{"compound": "zinc-blende InAs", "space_group": "F-43m", "method": "HSE", "calculated band gap [eV]": 0.44, "expt.": "band gap = 0.42 eV (zinc blende)"}
{"compound": "tetragonal ordered Sn0.5Si0.5O2", "space_group": "I-4m2", "method": "GGA-PBEsol", "lattice constant a [Å]": 3.756, "lattice constant c [Å]": 9.537, "density [g/cm³]": 5.203, "mean distance to the nearest neighbour [Å]": 1.834}
{"compound": "orthorhombic Mo2Ti", "space_group": "Fmmm", "system": "uniaxial strain ∥ [010]: +1%", "method": "EAM (force field)", "energy relative to the unstrained cell [meV/atom]": 1.288, "uniaxial stress, positive in tension [GPa]": 2.551}
{"compound": "MnCoPtPd", "space_group": "Pmm2", "system": "-0.5% uniaxial strain along [100]", "method": "GGA-PBE", "net magnetic moment [μB per atom]": 0.00}
{"compound": "GaAl6PAs6", "space_group": "Cm", "method": "GFN1-xTB (tight binding)", "shear modulus (Hill average) [GPa]": 29.71, "Young's modulus (Hill average) [GPa]": 77.46, "Poisson's ratio (Hill average)": 0.304, "Vickers hardness (empirical estimate) [GPa]": 4.485, "longitudinal speed of sound in a polycrystal [km/s]": 5.227, "transverse speed of sound in a polycrystal [km/s]": 2.775}
{"compound": "trigonal ordered InP0.5Sb0.5", "space_group": "P3m1", "method": "GGA-PBE", "lowest optical phonon at the zone centre (negative if imaginary) [cm⁻¹]": 37.54}
{"compound": "trigonal ordered HgSe0.5Te0.5", "space_group": "P3m1", "method": "GGA-PBEsol", "remark": "doubtful", "shear modulus (Hill average) [GPa]": 12.60, "Young's modulus (Hill average) [GPa]": 34.61, "elastic constant C11 [GPa]": 62.30, "elastic constant C12 [GPa]": 41.02, "elastic constant C13 [GPa]": 31.19, "elastic constant C33 [GPa]": 77.19}
{"compound": "TaW3S7Se", "space_group": "P3m1", "system": "+1.5% shear strain between [1-100] and [0001]", "method": "PBE+D3(BJ)", "density of states within about 0.4 eV of the Fermi level [states/eV per atom]": 0.176, "energy relative to the unstrained cell [meV/atom]": 0.229, "shear stress [GPa]": 0.275}
{"compound": "orthorhombic MoSi6W2", "space_group": "C222", "system": "(100)-plane biaxial strain: -1.2%", "method": "r²SCAN", "lowest optical phonon at the zone centre (negative if imaginary) [cm⁻¹]": 165.1}
{"compound": "orthorhombic HfO4Si", "space_group": "Fmmm", "system": "(100)-plane biaxial strain: +2.4%", "method": "HSE06@PBE", "calculated band gap [eV]": 5.57, "expt.": "unstrained HfO4Si (amorphous): band gap = 6.0 eV"}
{"compound": "tetragonal F6K2NaSc", "space_group": "P4/mmm", "system": "P4/mmm site ordering, fraction of unlike pairs = 33%", "method": "PBE0", "remark": "doubtful: it includes the strain energy of another functional's geometry", "energy relative to the Fm-3m order [meV/atom]": 93.35}
{"compound": "trigonal BaK2S2", "space_group": "P-3m1", "system": "uniaxial ε_[11-20] = +1%, ε_⊥ = 0", "method": "r2SCAN+rVV10", "mean electron effective mass [electron masses]": 0.36}
{"compound": "MnPtCo2", "space_group": "P4mm", "method": "PET-OMat-S (machine-learned potential)", "lowest optical phonon at the zone centre (negative if imaginary) [cm⁻¹]": 66.17}
{"compound": "monoclinic ordered Sc0.5In0.5N", "space_group": "Pm", "system": "uniaxial ε_[100] = +3%, ε_⊥ = 0", "method": "GGA-PBEsol", "mean distance to the nearest neighbour [Å]": 2.272, "shortest distance from N to its first shell of neighbours [Å]": 2.239, "longest distance from N to its first shell of neighbours [Å]": 2.377}
{"compound": "tetragonal CSi9", "space_group": "I-4", "method": "SevenNet-0 (machine-learned potential)", "remark": "without LO-TO splitting", "highest zone-center phonon frequency [cm⁻¹]": 582}
{"compound": "Lu2CH2", "space_group": "I-4m2", "method": "GGA-PBEsol", "lowest optical phonon at the zone centre (negative if imaginary) [cm⁻¹]": 85.37}